DFT results

PBEsol predicts that Co₂Si (dicobalt silicide) [P6₃/mmc] (pressure: 3 GPa) has a density of states N(E) averaged over approximately EF ± 0.2 eV of 0.917 states/eV per atom.

LDA gives CdSnS₂ [P4mm] (pressure: 0.5 GPa) (remark: doubtful) a density of states N(E) averaged over approximately EF ± 0.2 eV of 0.185 states/eV per atom.

r2SCAN gives beta-tin silicon [I4₁/amd] a density of states N(E) averaged over approximately EF ± 0.2 eV of 0.332 states/eV per atom and a mean Fermi velocity ⟨vF⟩ of 13.20 10⁵ m/s.

r2SCAN gives ZnSnO₃ (zinc metastannate) [Cm] (remark: doubtful) a density of states N(E) averaged over approximately EF ± 0.2 eV of 0.023 states/eV per atom.

PBE gives MnP-type nickel monosilicide (shear strain of +3.38% between the [100] and [010] directions) a density of states N(E) averaged over approximately EF ± 0.2 eV of 0.289 states/eV per atom, an E_strained − E_unstrained of 5.474 meV per atom and a shear stress τ of 4.238 GPa.

PBEsol predicts that Fe₆Al₂C [P4/mmm] has a density of states N(E) averaged over approximately EF ± 0.2 eV of 0.847 states/eV per atom, a DOS spin polarization near EF of -49.09 % and a maximum spin magnetic moment on a single atom of 2.197 μ_B.

PBE predicts that L12 Ni₃Mn [Pm3̄m] (under biaxial strain of +1% in the (111) plane, other dimensions fixed) has a density of states N(E) averaged over approximately EF ± 0.2 eV of 1.026 states/eV per atom, a DOS spin polarization near EF of 8.22 % and a maximum spin magnetic moment on a single atom of 3.083 μ_B. Experimentally, unstrained Ni3Mn (Pm-3m) has an ordered moment of 3.18 μB (for Mn, ordered alloy, average Mn moment).

PBEsol predicts that PbGe [F4̄3m] has a density of states N(E) averaged over approximately EF ± 0.2 eV of 0.180 states/eV per atom and a mean Fermi velocity ⟨vF⟩ of 8.199 10⁵ m/s.

r2SCAN gives NaSbTe₂ [P4/mmm] (remark: doubtful) a density of states N(E) averaged over approximately EF ± 0.2 eV of 0.214 states/eV per atom.

rSCAN gives FeB-type YNi [Pnma] (+1.6% biaxial strain in the (001) plane, other dimensions held) a density of states N(E) averaged over approximately EF ± 0.2 eV of 0.711 states/eV per atom.

LDA predicts that Heusler YbAu₂In has a density of states N(E) averaged over approximately EF ± 0.2 eV of 1.036 states/eV per atom and a mean Fermi velocity ⟨vF⟩ of 3.900 10⁵ m/s.

PBEsol predicts that Hf₂Au [I4/mmm] has a density of states N(E) averaged over approximately EF ± 0.2 eV of 0.363 states/eV per atom, a mean Fermi velocity ⟨vF⟩ of 4.939 10⁵ m/s, a Drude ħω_p (rms average over x, y and z) of 3.767 eV, an ωp (basal plane) of 3.860 eV, a bare c-axis plasma frequency ωp,c of 3.575 eV and a ρ × λ (directional average) of 19.47 10⁻¹⁶ Ω m².

PBE predicts that WSi₂ (tungsten disilicide) [P6/mmm] has a density of states N(E) averaged over approximately EF ± 0.2 eV of 0.442 states/eV per atom and a mean Fermi velocity ⟨vF⟩ of 8.125 10⁵ m/s.

revPBE predicts that Ta₃Mo₃N₄ [P4mm] (shear strain of +6.75% between the [001] and [110] directions) has a density of states N(E) averaged over approximately EF ± 0.2 eV of 0.320 states/eV per atom.

PBEsol predicts that Sc₂Ta₂Al₃ [P6/mmm] (ε_biax = +1% in the (0001) plane) has a density of states N(E) averaged over approximately EF ± 0.2 eV of 0.589 states/eV per atom, an E_strained − E_unstrained of 2.880 meV per atom and an average of the two in-plane principal stresses (tension taken as positive) of 2.731 GPa.

MS2 predicts that ω-titanium has a density of states N(E) averaged over approximately EF ± 0.2 eV of 0.753 states/eV per atom and a mean Fermi velocity ⟨vF⟩ of 2.178 10⁵ m/s.

PBEsol predicts that NiAs-type chromium antimonide [P6₃/mmc] (under biaxial strain of +3.6% in the (101̄0) plane, other dimensions fixed) has a density of states N(E) averaged over approximately EF ± 0.2 eV of 0.567 states/eV per atom, a mean Fermi velocity ⟨vF⟩ of 4.584 10⁵ m/s, a DOS spin polarization near EF of 34.01 %, a maximum spin magnetic moment on a single atom of 2.856 μ_B, an E_strained − E_unstrained of 27.12 meV per atom and an average of the two in-plane principal stresses (tension taken as positive) of 5.906 GPa. In experiments on unstrained CrSb (P63/mmc), the ordered moment is 2.7 μB (for Cr, 298 K, neutron diffraction).

LDA predicts that alpha-nickel monosulfide [P6₃/mmc] has a density of states N(E) averaged over approximately EF ± 0.2 eV of 0.604 states/eV per atom.

PBEsol gives Na2Ta2P3Cl3 [Amm2] a density of states N(E) averaged over approximately EF ± 0.2 eV of 0.420 states/eV per atom.

revPBE gives a free-standing 2D crystal of CrCoSeTe (remark: doubtful) a density of states N(E) averaged over approximately EF ± 0.2 eV of 0.470 states/eV per atom, a DOS spin polarization near EF of 71.93 % and a maximum spin magnetic moment on a single atom of 2.464 μ_B.

PBEsol gives L12 SiNi₃ (in the unit cell of PtNi₃) (remark: doubtful) a density of states N(E) averaged over approximately EF ± 0.2 eV of 0.512 states/eV per atom.

LDA predicts that PVO4 [Cmmm] (remark: not the ground state) has a density of states N(E) averaged over approximately EF ± 0.2 eV of 0.376 states/eV per atom, a DOS spin polarization near EF of 80.26 % and a maximum spin magnetic moment on a single atom of 1.119 μ_B. In experiments on PVO4 (Cmcm), the ordered moment is 0.8 μB (for V, 2 K, neutron powder diffraction).

PBEsol predicts that Au₂NiAg [F4̄3m] (pressure: 10 GPa) (remark: doubtful) has a density of states N(E) averaged over approximately EF ± 0.2 eV of 0.465 states/eV per atom.

PBEsol gives PbCrO₃ [Pm3̄m] (remark: not the ground state) a density of states N(E) averaged over approximately EF ± 0.2 eV of 0.602 states/eV per atom, a DOS spin polarization near EF of 99.88 % and a maximum spin magnetic moment on a single atom of 1.839 μ_B. As measured, PbCrO3 (Pm-3m) has an ordered moment of 2.2 μB (cubic perovskite, powder, for Cr, neutron diffraction).

PBEsol predicts that WCo₃PtNi₃ [P4̄m2] (under uniaxial strain of +1% in the [110] direction) has a density of states N(E) averaged over approximately EF ± 0.2 eV of 1.088 states/eV per atom, a DOS spin polarization near EF of -43.22 %, a maximum spin magnetic moment on a single atom of 0.922 μ_B, an E_strained − E_unstrained of 1.190 meV per atom and a uniaxial tensile stress (negative in compression) of 3.443 GPa.

optB88-vdW predicts that Zr₂Pd₃AlCl₂ [I4̄m2] (in the unit cell of Ti₂Pd₃AlCl₂) has a density of states N(E) averaged over approximately EF ± 0.2 eV of 0.593 states/eV per atom.

PBE gives TaNb₄CN₄ [Amm2] (shear strain of +2.25% between the [010] and [100] directions) a density of states N(E) averaged over approximately EF ± 0.2 eV of 0.334 states/eV per atom, an E_strained − E_unstrained of 3.252 meV per atom and a shear stress τ of 4.196 GPa.

r2SCAN predicts that VPt₃ [Pm3̄m] has a density of states N(E) averaged over approximately EF ± 0.2 eV of 0.937 states/eV per atom, a DOS spin polarization near EF of 63.33 % and a maximum spin magnetic moment on a single atom of 1.685 μ_B. Experimentally, VPt3 (phase not stated) has an ordered moment of 1 μB (for V, 1.7 K, atomically ordered).

RPBE predicts that Ti₃Ta₂Co₄Cu [P4mm] has a density of states N(E) averaged over approximately EF ± 0.2 eV of 0.961 states/eV per atom, a DOS spin polarization near EF of 25.42 % and a maximum spin magnetic moment on a single atom of 1.133 μ_B.

PBE predicts that CuPF₄ [Cmmm] (pressure: 12 GPa) has a density of states N(E) averaged over approximately EF ± 0.2 eV of 0.432 states/eV per atom, a DOS spin polarization near EF of -67.28 % and a maximum spin magnetic moment on a single atom of 0.216 μ_B.

PBE predicts that ScSbTe₃ [Immm] (pressure: 4 GPa) (remark: doubtful) has a density of states N(E) averaged over approximately EF ± 0.2 eV of 0.555 states/eV per atom.

GFN1-xTB (tight binding) gives Nb₂CrSe₄ [C2/m] (under uniaxial strain of -1% in the [100] direction) a density of states N(E) averaged over approximately EF ± 0.2 eV of 1.733 states/eV per atom, an E_strained − E_unstrained of 0.751 meV per atom and a uniaxial tensile stress (negative in compression) of -1.319 GPa.